Simulation summary

Q: What does LAK give for NbNi₂Sn [Fm3̄m]?
A: The volume is 15 Å³ per atom.
Experimentally, it has a volume of 14.74 Å³/atom (diffraction).

Task: estimate the Stillinger-Weber (force field) result for ordered ZnS₀.₇₅Se₀.₂₅ [R3m].
Answer: volume 21 Å³ per atom

Task: estimate the DFT (LDA) result for ordered Sc₀.₅In₀.₅N [R3̄m] (at 2 GPa).
Answer: volume 11 Å³ per atom

Q: What does LAK give for CaAgLaGa [F4̄3m]?
A: The volume is 28 Å³ per atom.

Q: What does hybrid DFT (HSE06) give for AlAgSeS [P3m1]?
A: The volume is 20 Å³ per atom.

Task: estimate the DFT (r2SCAN) result for Y2Mn2IrRuGe4 [C222].
Answer: volume 17 Å³ per atom

Q: What does vdW-DF3-opt2 give for Ca6S5Se [C2/m] (-3% uniaxial strain along [100])?
A: The volume is 23 Å³ per atom.

Q: What does SG4 give for V7Ir [I4/mmm]?
A: The volume is 13 Å³ per atom.

Task: estimate the DFT (r2SCAN) result for InGa₂P₃ [P3m1] (+1.6% biaxial strain in the (0001) plane).
Answer: volume 23 Å³ per atom

Task: estimate the HISS result for CsNa₂LaCl₆ [R3].
Answer: volume 31 Å³ per atom

Task: estimate the DFT-PBEsol result for SrNiSi₃ [Fmm2].
Answer: volume 17 Å³ per atom

Q: What does DFT (LDA) give for KAlTe2 [I4/mcm]?
A: The volume is 30 Å³ per atom.